DFT results

DFT-PBEsol run on SnGe2SiO8 (space group P-1), +2% biaxial strain in the (001) plane finished: volume = 9.9 Å³/atom
Vashishta (force field) run on zinc-blende SiC, +0.75% uniaxial strain along [110] finished: volume = 10.4 Å³/atom; vs experimental value: unstrained SiC (F-43m): volume 10.35 Å³/atom (diffraction)
GFN1-xTB (tight binding) run on Bi₂TeSe (space group P3m1), +2.25% biaxial strain in the (0001) plane finished: volume = 28.8 Å³/atom
DFT-PBEsol run on GeCSe4 (space group C2/m), at 6 GPa finished: volume = 20.1 Å³/atom
DFT-PBEsol run on Cd2HfGeO6 (space group R3) finished: volume = 11.5 Å³/atom
PET-MAD-S 1.6 (machine-learned potential) run on GeSi₂C₂Sn (space group P3m1) finished: volume = 15.4 Å³/atom
PET-OMat-S (machine-learned potential) run on HgZn₃S₄ (space group P3m1) finished: volume = 21.8 Å³/atom
DFT-r2SCAN run on RbNaH₂O₂ (space group Pm) finished: volume = 16.1 Å³/atom
MACE-MPA-0 (machine-learned potential) run on Sn5Ge3 (space group P-43m), +1.2% biaxial strain in the (001) plane finished: volume = 30.7 Å³/atom
SevenNet-l3i5 (machine-learned potential) run on OsCoSb4 (space group P2/m), +2% biaxial strain in the (001) plane finished: volume = 21.6 Å³/atom
PET-OMat-S (machine-learned potential) run on L12 HfRh₃, at 20 GPa finished: volume = 14.1 Å³/atom; vs experimental value: HfRh3 (Pm-3m) at ambient pressure: volume 14.96 Å³/atom (diffraction)
r2SCAN+D3(BJ) run on InGaSeTe (space group R3m) finished: volume = 29.9 Å³/atom
DFT (LDA) run on ZrSi₇C₈ (space group P3m1) finished: volume = 10.8 Å³/atom
DFT-PBE run on Ge₂SnN₄ (space group Pm) finished: volume = 14.2 Å³/atom
DFT-PBE run on rock-salt HfN (space group Fm3̄m) finished: volume = 11.8 Å³/atom; vs experimental value: volume 11.53 Å³/atom (diffraction)
PBE+D3(BJ) run on Mo2S3Se (space group P-3m1), +3% biaxial strain in the (0001) plane finished: volume = 18.8 Å³/atom
DFT (LDA) run on Tl₂Zn₃N₂Te (space group P6/mmm) finished: volume = 24.0 Å³/atom
DFT-PBEsol run on Mg3Zn2Se5 (space group I4/mmm) finished: volume = 19.5 Å³/atom
DFT-PBE run on Nb₂CSi (space group R3̄m) finished: volume = 14.3 Å³/atom
DFT (LDA) run on SiSn (space group P6₃mc) finished: volume = 25.9 Å³/atom
DFT-PBEsol run on NbTi2W3N6 (space group P3m1) finished: volume = 9.9 Å³/atom
DFT-PBEsol run on Nd2Ti2O5Se (space group P4/mmm) finished: volume = 13.8 Å³/atom
DFT-PBEsol run on HfWN₂ (space group P6̄) finished: volume = 11.3 Å³/atom
DFT-r2SCAN run on Hf₃Zr₅N₈ (space group P6̄m2), -0.75% uniaxial strain along [0001] finished: volume = 11.8 Å³/atom
rigid-ion Morse (force field) run on ZrTiO₄ (space group Cm) finished: volume = 13.7 Å³/atom
DFT-PBEsol run on PbSiC2 (space group P-4m2) finished: volume = 13.7 Å³/atom
DFT-PBEsol run on SrSc₂HfO₆ (space group Pmc2₁) finished: volume = 12.0 Å³/atom
GFN1-xTB (tight binding) run on Al₄P₂AsSb (space group R3m) finished: volume = 22.2 Å³/atom
DFT (LDA) run on AgGaOTe (space group R3m) finished: volume = 17.8 Å³/atom
SevenNet-0 (machine-learned potential) run on TiCoSi (space group P6̄2m), -0.5% biaxial strain in the (0001) plane finished: volume = 12.9 Å³/atom
PBE+D3(BJ) run on Li₄AuInSn₂ (space group R3̄m) finished: volume = 17.2 Å³/atom
revPBE run on TiNbC₂ (space group P4/mmm), at 3 GPa finished: volume = 10.7 Å³/atom